With r2SCAN, we obtain for ordered CrW0.5Mo0.5N2 [P3m1] an E_f of -0.44 eV atom⁻¹. Calculations on the TiPdCuIn(110) surface [F-43m] (4.4 Å slab) with LDA yield a D(E) averaged from about 0.2 eV below to about 0.2 eV above E_F of 0.925 states/eV per atom. Calculations on Na substituting for Al in AlSb [F-43m] (1 in 16) with r2SCAN0 yield a calculated largest E_g near the Fermi energy of 1.758 eV and a calculated energy gap between occupied and unoccupied states of 0.000 eV. When undoped AlSb (F-43m) is measured, the band gap is 1.68 eV (27 K). With r2SCAN, we obtain for a V(Ti)[0] center in MnB2TiO6 [R-3] (supercell of 40 atoms) a net spin magnetisation per cell of 16 Bohr magnetons and a maximum atom-resolved spin moment of 3.761 Bohr magnetons. With r2SCAN, we obtain for an Au(Ir) center (10-fold site) in ZrIrSn [P-62c] (substituted fraction x = 1/12) a D(E) averaged from about 0.4 eV below to about 0.4 eV above E_F of 0.308 states/eV per atom. Calculations on Zr2Co2Al [P4/mbm] with SG4 yield a D(E) averaged from about 0.4 eV below to about 0.4 eV above E_F of 0.985 states/eV per atom. With PBEsol, we obtain for Nb3Se [Pm-3n] a D(E) averaged from about 0.4 eV below to about 0.4 eV above E_F of 0.553 states/eV per atom. With PBEsol, we obtain for O substituting for F in a sheet of TiF (1 in 18) a D(E) averaged from about 0.4 eV below to about 0.4 eV above E_F of 0.220 states/eV per atom. Calculations on I substituting for Te (next to 3 Ti) in a sheet of ZrTi3Te8 (1 in 24) with r2SCAN+rVV10 (remark: doubtful) yield a net spin magnetisation per cell of 0.500 Bohr magnetons and a maximum atom-resolved spin moment of 0.085 Bohr magnetons. Calculations on a Re(Hg) center in wurtz-stannite Cu2HgSiS4 (substituted fraction x = 1/4) with PBEsol+U yield a net spin magnetisation per cell of 1.065 Bohr magnetons and a maximum atom-resolved spin moment of 0.525 Bohr magnetons. With r2SCAN0, we obtain for a neutral O interstitial in CaFeTeO6 [P312] (27-atom cell) (remark: doubtful) a calculated largest E_g near the Fermi energy of 2.486 eV. Calculations on a Te(Se) center in Cu2InSeS2 [Cc] (substituted fraction x = 1/6) with r2SCAN yield a D(E) averaged from about 0.4 eV below to about 0.4 eV above E_F of 0.466 states/eV per atom. With PET-MAD-S 1.6 (machine-learned potential), we obtain for MgCu2I4 [I-42m] a K_0 of 22 GPa. With TASK, we obtain for the Al5NP3As(010) surface [Imm2] (7.5 Å slab) an electron affinity (EA) of 3.57 eV. Calculations on lead monoxide [Fm-3m] with HSE06 yield a calculated band-gap energy of 0.00 eV. Measurements on PbO (litharge (α, tetragonal), P4/nmm) find a band gap of 1.9 eV. With r2SCAN, we obtain for the (001) surface of La3NPBi [P21/m] (9.3 Å film) an electron affinity (EA) of 2.62 eV.